Calculated properties

InSc4YN6 in Cm, -4.5% axial strain along [010] at fixed cross-section / r2SCAN (remark: doubtful: two programs disagree under PBEsol) / energy relative to the unstrained structure 33.70 meV atom⁻¹
ScSb3Te6, 2D slab / HSE06 / theoretical band-gap energy 1.15 eV
VTaN2 in Pmm2 / PET-MAD-S 1.6 (machine-learned potential) / formation energy from the elements -1.35 eV/atom
In4YN5 in I4/mmm, in the YSc4N5 lattice / PBEsol / theoretical minimum direct band gap 0.781 eV
Al3AsSb2 in P3m1, strained +4.5% in shear between [0001] and [1-100] / PET-MAD-S 1.6+D3(BJ) (machine-learned potential) / minimum optical phonon frequency ω_min at the Γ point (imaginary modes negative) 46.44 1/cm
Zn5CdO6 in Cm, uniaxial [100] strain of -2% / PBE / lattice parameter along the a axis 12.04 Å / b-axis lattice constant 3.353 Å / lattice parameter c 8.004 Å / mass per unit volume 5.683 g cm⁻³ / mean nearest-neighbor separation 2.012 Å / shortest bond length from O to its first coordination sphere 1.971 Å
GaW4S8 in F-43m, under biaxial strain of +0.75% in the (001) plane / PBE / energy relative to the unstrained structure 0.909 meV atom⁻¹ / mean in-plane stress (negative in compression) 1.145 GPa
NiMo3 in Pm-3m, in the Fe3Ni lattice / PW91 / mean Fermi speed 7.842 10⁵ m/s / maximum local spin moment 0.000 μ_B
α-GaPO4, at a pressure of 16 GPa / PBE / volume per atom 10.5 Å³ per atom [experiment: GaPO4 (P3121) at ambient pressure: volume = 12.60 Å³/atom (173 K, diffraction)]
Ni5FeO6 in C2/m, under biaxial strain of +1% in the (001) plane / SevenNet-0 (machine-learned potential) (remark: not the ground state) / energy relative to the unstrained structure 1.434 meV atom⁻¹ / mean in-plane stress (negative in compression) 2.386 GPa
FeVO3 in R3c / PBEsol / mass per unit volume 5.328 g cm⁻³ / mean nearest-neighbor separation 1.898 Å / lattice parameter along the a axis 4.921 Å / lattice parameter c 13.80 Å / mean distance between the iron site and the 6 closest atoms 2.054 Å
SnMg2GeN4 in Pc, uniaxial [001] strain of -1% / HSE06@PBE / theoretical band-gap energy 3.01 eV
WN in P-6m2, in the TaN lattice / PBEsol+SOC / DOS near EF (about ±0.2 eV) 0.559 states/eV per atom / mean Fermi speed 6.222 10⁵ m/s
AlB2-type YB2, under biaxial strain of +2.4% in the (0001) plane / r2SCAN / DOS near EF (about ±0.2 eV) 0.273 states/eV per atom / mean Fermi speed 6.528 10⁵ m/s / energy relative to the unstrained structure 16.54 meV atom⁻¹ / mean in-plane stress (negative in compression) 8.794 GPa
Au6SbAsO8 in P23 / PBEsol / formation energy from the elements -0.16 eV/atom
In4NSb3 in P-4m2 / WC / volume per atom 29.1 Å³ per atom
AlBNAs in P-6m2 / PET-OMAD-S+D3(BJ) (machine-learned potential) / bulk modulus K 85 GPa
ordered Ga0.5Al0.5P in R3m, strained +1.2% in shear between [0001] and [1-100] / PET-OMat-S (machine-learned potential) / minimum optical phonon frequency ω_min at the Γ point (imaginary modes negative) 74.11 1/cm
NbGaO4 in Cmmm / PBE / longest O–X distance (X = first-shell neighbor) 2.100 Å
α-FeBiO3, at a pressure of 3 GPa / PBE / lattice parameter along the a axis 5.594 Å / lattice parameter c 13.80 Å / mass per unit volume 8.337 g cm⁻³ / mean nearest-neighbor separation 2.031 Å / shortest bond length from Fe to its first coordination sphere 1.960 Å / longest Fe–X distance (X = first-shell neighbor) 2.130 Å [experiment: FeBiO3 (R3c) at ambient pressure: density = 8.39 g/cm³ (polycrystal, X-ray); FeBiO3 (rhombohedrally distorted perovskite, R3c) at ambient pressure: a = 5.579, c = 13.869 Å (ceramic, 298 K)]
NbTaO5 in Cmmm / r2SCAN+rVV10 / formation energy from the elements -2.80 eV/atom
HgPb2Se3 in Immm / PBE / mass per unit volume 8.385 g cm⁻³ / mean nearest-neighbor separation 2.962 Å / lattice parameter along the a axis 4.286 Å / b-axis lattice constant 6.177 Å / lattice parameter c 12.74 Å / mean distance between the selenium site and the 6 closest atoms 3.043 Å
TiHfS2Se2, 2D slab, -1.6% equibiaxial in-plane strain / r2SCAN / energy relative to the unstrained structure 6.045 meV atom⁻¹ / average in-plane stress (tensile positive) -1.664 N/m
ZrS2, sheet, -1.5% uniaxial strain along a shortest lattice vector / WC / VBM depth below vacuum 6.21 eV